{"formula": "PtNi4", "sg": "I4/m", "case": "+1.6% biaxial strain in the (001) plane", "xc": "PBEsol+SOC", "calculated energy band gap [eV]": 0.00}
{"formula": "LiAlPb2O6", "sg": "R3, rhombohedral", "xc": "hybrid DFT (HSE06)", "calculated energy band gap [eV]": 2.05}
{"formula": "Cr2TaMoC4", "sg": "Pmm2", "case": "+1.5% uniaxial strain along [010]", "xc": "hybrid DFT (HSE06)", "calculated energy band gap [eV]": 0.00}
{"formula": "PbMoF6", "sg": "P312, trigonal", "case": "-3% uniaxial strain along [0001]", "xc": "hybrid DFT (HSE06)", "calculated energy band gap [eV]": 2.08}
{"formula": "MgCoNi3O8", "sg": "R-3m", "case": "+3% biaxial strain in the (11-20) plane", "xc": "hybrid DFT (HSE06)", "calculated energy band gap [eV]": 0.00}
{"formula": "Ba2CuAgSb2", "sg": "P-6m2", "case": "-2% uniaxial strain along [11-20]", "xc": "MS2", "calculated energy band gap [eV]": 0.00}
{"formula": "Lu2MnIr4As3", "sg": "P-4m2, tetragonal", "xc": "hybrid DFT (HSE06)", "remark": "not the ground state", "calculated energy band gap [eV]": 0.00}
{"formula": "InYTe2", "sg": "P4/mmm", "xc": "hybrid DFT (HSE06)", "calculated energy band gap [eV]": 0.00}
{"formula": "Fe4RhPd3", "sg": "P4/mmm, tetragonal", "xc": "DFT-PBEsol", "calculated energy band gap [eV]": 0.00}
{"formula": "Zn2SnO4", "sg": "C2/m, monoclinic", "xc": "hybrid DFT (HSE06)", "calculated energy band gap [eV]": 3.01}
{"formula": "CoNiFe6", "sg": "Cmmm, orthorhombic", "case": "+6.75% shear strain between [010] and [100]", "xc": "PBEsol+DMFT", "calculated energy band gap [eV]": 0.00}
{"formula": "Pd6Si", "sg": "P4/mmm, tetragonal", "xc": "M06-SX", "calculated energy band gap [eV]": 0.00}
{"formula": "Nb3AlN2", "sg": "P63/mmc", "case": "-1% biaxial strain in the (0001) plane", "xc": "SCAN+rVV10", "calculated energy band gap [eV]": 0.00}
{"formula": "HfTiVS6", "sg": "P3m1, trigonal", "case": "on the lattice of HfTiVSe6", "xc": "DFT (LDA)", "calculated energy band gap [eV]": 0.00}
{"formula": "ordered AlP0.2As0.6Sb0.2", "sg": "Imm2, orthorhombic", "case": "on the lattice of Ga5PAs3Sb", "xc": "HSE12s+SOC", "calculated energy band gap [eV]": 1.49}
{"formula": "NaFeClBr3", "sg": "P1, triclinic", "xc": "hybrid DFT (HSE06)", "calculated energy band gap [eV]": 3.29}
{"formula": "CsCoS2", "sg": "R3m, rhombohedral", "case": "on the lattice of CsIrS2", "xc": "MVS", "calculated energy band gap [eV]": 0.84}
{"formula": "CrB-type YGe", "xc": "MS-PBEl", "calculated energy band gap [eV]": 0.00, "expt.": "band gap = 0 eV (metallic, no gap)"}
{"formula": "Rb2H4AsPO8", "sg": "C2", "xc": "hybrid DFT (HSE06)", "calculated energy band gap [eV]": 6.33}
{"formula": "Ru3Ir2Co5", "sg": "P3m1, trigonal", "xc": "DFT-PBEsol", "calculated energy band gap [eV]": 0.00}
{"formula": "Sr2MgGa3", "sg": "Cm", "xc": "hybrid DFT (HSE06)", "calculated energy band gap [eV]": 0.00}
{"formula": "beta-KrF2", "sg": "P42/mnm, tetragonal", "case": "at 8 GPa", "xc": "B1WC", "calculated energy band gap [eV]": 4.35}
{"formula": "BaCrO4", "sg": "I41/a, tetragonal", "case": "-0.5% uniaxial strain along [100]", "xc": "hybrid DFT (HSE06)", "calculated energy band gap [eV]": 3.90, "expt.": "unstrained BaCrO4 (Pnma): band gap = 2.63 eV (powder, UV-visible diffuse reflectance)"}
{"formula": "CaZn2O3", "sg": "I-4m2", "xc": "AM05", "calculated energy band gap [eV]": 1.50}
{"formula": "Hf3Te2", "sg": "I4/mmm, tetragonal", "case": "+2.25% uniaxial strain along [100], other dimensions held", "xc": "HSE06+D3(BJ)", "calculated energy band gap [eV]": 0.00}
{"formula": "V2OH2F2", "sg": "C2/c", "case": "+1.2% shear strain between [010] and [001]", "xc": "r2SCAN+rVV10", "calculated energy band gap [eV]": 1.13}
{"formula": "CaCoIn", "sg": "Pnma, orthorhombic", "case": "at 0.5 GPa", "xc": "hybrid DFT (HSE06)", "calculated energy band gap [eV]": 0.00}
{"formula": "β-Mg2V2O7", "xc": "hybrid DFT (HSE06)", "calculated energy band gap [eV]": 4.57}
{"formula": "B20-type MnGe", "case": "-1.5% uniaxial strain along [001]", "xc": "DFT (r2SCAN)", "calculated energy band gap [eV]": 0.00, "expt.": "unstrained MnGe (P213): band gap = 0 eV (a metal, no gap)"}
{"formula": "AgH2OCl", "sg": "Pmma", "case": "+2% biaxial strain in the (001) plane", "xc": "hybrid DFT (HSE06)", "calculated energy band gap [eV]": 2.96}
{"formula": "MnZn2", "sg": "P4/mmm, tetragonal", "xc": "TM", "remark": "not the ground state", "calculated energy band gap [eV]": 0.00}
{"formula": "HfNb5VN7", "sg": "I4mm, tetragonal", "xc": "DFT (r2SCAN)", "calculated energy band gap [eV]": 0.00}